First-principles data

| Formula | Symmetry | System | experiment | Method | Remark | Result |
|---|---|---|---|---|---|---|
| monoclinic NaLiZrSe3 | C2/m, No. 12 | - | - | HSE | - | lowest zone-center optical phonon frequency (negative if imaginary) 65.30 1/cm |
| Al2PBi | Pmc21 | - | - | GGA-PBEsol | - | elastic-constant Debye temperature T_D 283.3 K |
| BaFeSO | P21/m | - | - | HSE | - | ⟨d_NN⟩ (Fe site, 2-fold coordination) 1.914 Å |
| delafossite PdCoO2 | - | +3.6% [11-20]/[0001] shear strain | unstrained PdCoO2 (R-3m): resistivity 3.05 μΩ cm (in the basal plane, 295 K, ion-beam-patterned bars) | r²SCAN | - | ρ(300 K) 4.9 micro-ohm cm |
| monoclinic CuAgB2S2Se2 | C2, No. 5 | (010) biaxial strain, ε_∥ = +1.6%, ε_⊥ = 0 | - | HISS | - | theoretical minimum direct energy gap 3.268 eV |
| rhombohedral Mg2Cd3Te5 | R3m, No. 160 | - | - | r²SCAN | - | lowest zone-center optical phonon frequency (negative if imaginary) 21.54 1/cm; one-third of the trace of the high-frequency dielectric tensor 6.348; direction-averaged n(0) 2.520 |
| γ-Si3N4 | - | under uniaxial strain of +1.6% in the [001] direction | unstrained Si3N4 (P63/m): thermal conductivity 69 W/(m K) (in the basal plane, 300 K), thermal conductivity 180 W/(m K) (along c, 300 K); unstrained Si3N4 (phase not stated): thermal conductivity 0.19 W/(cm K) (300 K) | r²SCAN | - | lowest zone-center optical phonon frequency (negative if imaginary) 309.6 1/cm; mean phonon thermal conductivity κ_ph at a temperature of 300 K 107.4 W/m-K; lattice thermal conductivity κ_⊥ (normal to c) at room temperature 109.0 W/m-K; c-axis κ_lat at room temperature 104.0 W/m-K; average lattice thermal conductivity of the isotopically pure crystal at room temperature 110.3 W/m-K |
| hexagonal LaCoZn | P-6m2, No. 187 | - | - | HSE | - | theoretical band gap 0.00 eV |
| orthorhombic SbTaO4 | Pnc2, No. 30 | - | - | r²SCAN | - | largest normal-mode wavenumber at the simulation cell's Brillouin-zone center 822.5 1/cm |
| triclinic K4H4TeS3 | P1, No. 1 | - | - | GGA-PBEsol | - | theoretical band gap 1.03 eV |
| SrEuPt2Ge6 | Amm2 | - | - | PBEsol+U+SOC | - | electronic density of states near the Fermi level (within about 0.2 eV) 0.302 states/eV per atom; largest local spin magnetic moment μ_spin 6.687 μ_B; maximum on-site orbital magnetic moment (absolute value) 0.037 μ_B |
| rhombohedral Sr2AuO2Cl | R-3m, No. 166 | - | - | GGA-PBEsol | doubtful | directional harmonic mean hole mass ⟨1/m_h*⟩⁻¹ 5.644 m_e |
| pyrochlore Lu2Ti2O7 | - | -0.5% equibiaxial strain in (001) | - | DD-RSH-CAM+SOC | - | theoretical minimum direct energy gap 5.500 eV |
| trigonal ZrMoWO8 | P3m1, No. 156 | - | - | HSE06+D3 | doubtful: two programs disagree under rVV10 | volume per atom 16.7 Å3/atom |
| fcc Ir | Fm-3m, No. 225 | -2.25% axial strain along [111] at fixed cross-section | - | r2SCAN+D3(BJ) | - | in-plane ρλ product 3.614 10⁻¹⁶ Ω m²; ρ_0λ along c 3.779 10⁻¹⁶ Ω m²; energy relative to the unstrained structure 17.76 meV atom⁻¹; uniaxial stress σ (positive in tension) -18.73 GPa |
| CaCd2ZnSe4 | R3m | - | - | r²SCAN | - | theoretical minimum direct energy gap 1.328 eV |
| tetragonal MgCu2GeSe4 | I-42m, No. 121 | - | - | PET-OMAD-S (machine-learned potential) | - | volume per atom 22.2 Å3/atom |
| SrNb2Si2C | P4/mmm | - | - | GGA-PBEsol | - | bulk modulus B 137 GPa |
| tetragonal Ba2MnZn2Sb2O2 | I4/mmm, No. 139 | - | - | r2SCAN+rVV10 | - | magnetic moment per atom 0.54 μ_B/atom |
| tetragonal TiVW | I4mm, No. 107 | - | - | optB86b-vdW | - | volume per atom 15.1 Å3/atom |
| trigonal Ga5AlN4P2 | P3m1, No. 156 | - | - | HSE | - | volume per atom 13.9 Å3/atom |
| β-InSe | P63/mmc, No. 194 | - | band gap 1.34 eV (12 K, photoluminescence) | TASK | - | theoretical band gap 1.54 eV |
| BeTe | F-43m | +6.75% shear strain between [110] and [001] | unstrained BeTe (F-43m): band gap 2.8 eV (indirect) | HSE | - | theoretical band gap 2.31 eV |
| tetragonal BaHfN2 | I-42d, No. 122 | - | - | GGA-PBEsol | - | elastic-constant Debye temperature T_D 251.6 K |
| triclinic Sc3AuO6 | P-1, No. 2 | - | - | r2SCAN+D3(BJ) | - | electron band mass 1.72 m_e |
| K2HgSiS3Se | Cm | - | - | PBEsol+D3 | - | E_form -0.93 eV per atom |
| cubic Mg3NiSc4 | Im-3m, No. 229 | - | - | r²SCAN | - | electronic density of states near the Fermi level (within about 0.4 eV) 0.816 states/eV per atom |
| tetragonal Pb4CdTe5 | I4/mmm, No. 139 | - | - | BLYP | doubtful: the gap is so narrow that the bands may be inverted | electron band mass 0.16 m_e |
| AlTe | Fm-3m | +1.5% uniaxial strain along [001] | - | DFT-LDA | without LO-TO splitting | highest optical phonon frequency at Γ 162 1/cm |
| trigonal Ga4P2AsSb | P3m1, No. 156 | under uniaxial strain of +2% in the [1-100] direction | - | PET-OMat-S (machine-learned potential) | - | energy relative to the unstrained structure 2.581 meV atom⁻¹; uniaxial stress σ (positive in tension) 1.769 GPa |
| TiAgCl6 | P-1 | - | - | HSE | doubtful: it relaxed to a cell whose proportions differ from the given one's by over 8% | directional harmonic mean hole mass ⟨1/m_h*⟩⁻¹ 2.070 m_e; largest local spin magnetic moment μ_spin 0.369 μ_B |
| Ca2Zn2Sb2O | P63/mmc | - | - | r²SCAN | - | theoretical minimum direct energy gap 1.537 eV |